DFT results

Within DFT-r2SCAN, InZnBi (Cm) (remark: doubtful: it relaxed to a cell whose proportions differ from the given one's by over 8%) is found to have a density of states within about 0.2 eV of the Fermi level of 0.396 states/eV per atom. LuB12 (lutetium dodecaboride) (Fm-3m) was studied in PET-OMat-S (machine-learned potential), where its volume equals 8.0 Å³/atom. Within AM05, La2CoSn (Pnma) is found to have a density of states within about 0.4 eV of the Fermi level of 1.049 states/eV per atom, a spin polarisation near the Fermi level of -10.18 % and a largest spin moment on one atom of 0.526 μB. Within DFT-PBEsol, CoTiN2 (P3m1) is found to have a lowest optical phonon at the zone centre (negative if imaginary) of 152.0 cm⁻¹. D024 TiPt3 ((0001) plane strained biaxially by +2%) was studied in MEAM (force field), where its energy relative to the unstrained cell equals 13.52 meV/atom and its mean in-plane stress, positive in tension equals 6.750 GPa. Within DFT (LDA), Ba2CaRuO6 (I4/m) (remark: not the ground state) is found to have a density of states within about 0.2 eV of the Fermi level of 0.602 states/eV per atom, a spin polarisation near the Fermi level of 55.82 % and a largest spin moment on one atom of 0.924 μB. Within DFT (LDA), IrCo2PtAl4 (R-3m) is found to have a net magnetic moment of 0.13 μB/atom. Zn2HgP6F6 (C2/m) was studied in rVV10, where its bulk modulus equals 47 GPa. Mo4Co3Ir (Pmm2) was studied in DFT-PBEsol, where its formation energy equals -0.08 eV/atom. Nb3W4Mo (I4/mmm) (I4/mmm ordered phase, 50% dissimilar pairs) was studied in DFT-PBEsol, where its volume equals 16.2 Å³/atom. Within rVV10, UPb (Pm-3m) is found to have a net magnetic moment of 1.72 μB/atom. Within DFT (LDA), B2 barium sulfide (at a pressure of 6 GPa) is found to have a calculated band gap of 1.18 eV. Experiment gives BaS (rock salt, Fm-3m) at ambient pressure a band gap of 3.8 eV. Within r2SCAN+rVV10, β-dichromium nitride (P-31m) is found to have a volume of 9.4 Å³/atom. As measured, it has a volume of 9.97 Å³/atom (diffraction). Within PET-OMat-S (machine-learned potential), PdNi6Co2In3 (P3m1) is found to have an elastic constant C11 of 246.9 GPa, an elastic constant C12 of 121.8 GPa, an elastic constant C13 of 90.21 GPa, an elastic constant C33 of 234.9 GPa and an elastic constant C44 of 23.45 GPa. Within DFT-r2SCAN, TiZr2C2 (Immm) ((001) plane strained biaxially by +2%) is found to have a lattice constant a of 3.289 Å, a lattice constant b of 4.802 Å, a lattice constant c of 9.437 Å, a density of 5.667 g/cm³, a mean distance to the nearest neighbour of 2.241 Å and a shortest distance from Ti to its first shell of neighbours of 2.235 Å. SrAgAs (P-6m2) was studied in PET-MAD-S 1.6 (machine-learned potential), where its elastic constant C44 equals 21.24 GPa, its Poisson's ratio (Hill average) equals 0.257, its longitudinal speed of sound in a polycrystal equals 3.950 km/s, its transverse speed of sound in a polycrystal equals 2.259 km/s and its elastic Debye temperature equals 254.7 K. Experimentally, SrAgAs (P63/mmc) has a Debye temperature of 220 K (single crystal, calorimetric, low-temperature Cp/T fit with T^3 and T^5 terms).